DFT results

Task: estimate the perturbation theory (r²SCAN+U) result for Ga2 P4 Sr3 (C2/c) (temperature: 600, bands: hse06, carriers: electrons, doping: 19).
Answer: ε∞ (AMSET input) 8.2

Q: What does r²SCAN+rVV10 give for Al1 Ba1 F1 Ge1 (P4/nmm)?
A: The volumetric mass density is 4.88 g/cc, the energy above the convex hull of competing phases is -27 meV/atom, the E_coh is 4.66 eV per atom and the density of states at the Fermi level is 0.12 per eV per atom.

Task: estimate the r²SCAN+U result for Ca2Cu(PO4)2 (P-1).
Answer: thermal-conductivity-weighted median phonon mean free path Λ50 at 300 K (Boltzmann transport, r2SCAN with Hubbard U) 2.8 nm and four-phonon contribution to the total scattering rate of heat-carrying phonons at 300 K (BTE, r2SCAN+U) 26.0 %

Task: estimate the r²SCANh result for Tb4O4S3 (Amm2) (remark: 4f moments left out).
Answer: magnetic moment 0.00 μB/atom

Task: estimate the GW (G0W0 from r²SCAN) result for chalcopyrite MgSiP2 (I-42d).
Answer: computed VBM–CBM gap 2.34 eV
As measured, MgSiP2 (I-42d) has a band gap of 2.34 eV (chalcopyrite, UV-vis-NIR transmittance).

Q: What does HSE06 hybrid DFT give for C1 Cl1 La1 N2 (P2_1/m)?
A: The computed min. direct gap is 5.08 eV, the computed fundamental gap including spin–orbit effects is 4.68 eV, the volumetric mass density is 4.44 g/cc and the energy above the convex hull of competing phases is -30 meV/atom.

Q: What does r2SCAN meta-GGA give for Ru2 Sc1 Ta1 (Fm-3m) (species: O2)?
A: The negative of the reaction energy for O2 uptake is 10.66 eV per molecule and the first-step gravimetric O2 capacity is 5.6 %.

Q: What does HSE06 hybrid DFT give for Cu3AsSe2S2 (C2) (temperature: 300)?
A: The phonon thermal conductivity in the direction of highest conductivity at 300 K from HSE06 Boltzmann transport calculations is 3.13 W/(m K), the direction-averaged LTC in the isotopically pure limit at 300 K (phonon BTE at the HSE06 level) is 2.83 W/(m K), the 4ph share of the total scattering rate of heat-carrying phonons at 300 K (HSE06 phonon BTE) is 13.0 %, the MFP below which phonons contribute 50% of κ_lat at 300 K (HSE06, BTE) is 87.8 nm, the lattice thermal conductivity κa at 300 K (Boltzmann transport, HSE06 hybrid functional) is 3.13 W/(m K) and the κ_lat along the b axis at 300 K from the phonon Boltzmann equation in HSE06 is 2.45 W/(m K).